Crystal, Space group, Case, Theory, Remark, Result, measured
SnGe3S2Se2, R3m, -0.5% biaxial strain in the (0001) plane, PBEsol, -, lattice strain perpendicular to the (0001) planes 0.569 %, -
Ba3TiSn2O9, P-3m1, -, r2SCAN, without LO-TO splitting, top zone-centre optical mode 749 cm-1, -
Ta3W2Ni, P4/mmm, -, PBEsol, -, N(E) within ~0.2 eV of EF 1.048 states/eV per atom; arithmetic mean of the Voigt and Reuss shear moduli 72.48 GPa; Young's modulus (Voigt–Reuss–Hill average) 197.9 GPa; elastic constant C11 349.3 GPa; elastic constant C12 224.6 GPa; elastic constant C13 172.8 GPa, -
IrAsTe, Pmn21, -, HSE06, -, calculated electronic band gap 0.7 eV, -
Y2Ga3N5, Imm2, -, PBEsol, -, bulk modulus K 145 GPa, -
Heusler Co2MnGa, Fm-3m, +4.5% uniaxial strain along [111], WC, -, net magnetization 1.0 μ_B/atom, "unstrained Co2MnGa (L21 full Heusler (Cu2MnAl type), Fm-3m): saturation moment per atom 1.012 μB (magnetometry)"
Hf3Te2Se, R32, -, optB88-vdW, -, ΔEf -0.8 eV/atom, -
Rb2ZrClI2Br3, Fmm2, -, r2SCAN, -, ΔEf -1.9 eV/atom, -
Ta2V3Re, R-3m, -, r2SCAN, without LO-TO splitting, top zone-centre optical mode 423 cm-1, -
SrSe3, Pc, -, PET-OMAD-S (machine-learned potential), -, ΔEf -1.0 eV/atom, -
Cd2Zn2S3Te, P3m1, on the lattice of Mg2Zn2S3Te, PBE0, -, calculated electronic band gap 1.2 eV, -
LiAgGa2S4, I-42m, -, r2SCAN, -, mean high-frequency relative permittivity 5.333; mean long-wavelength refractive index 2.309, -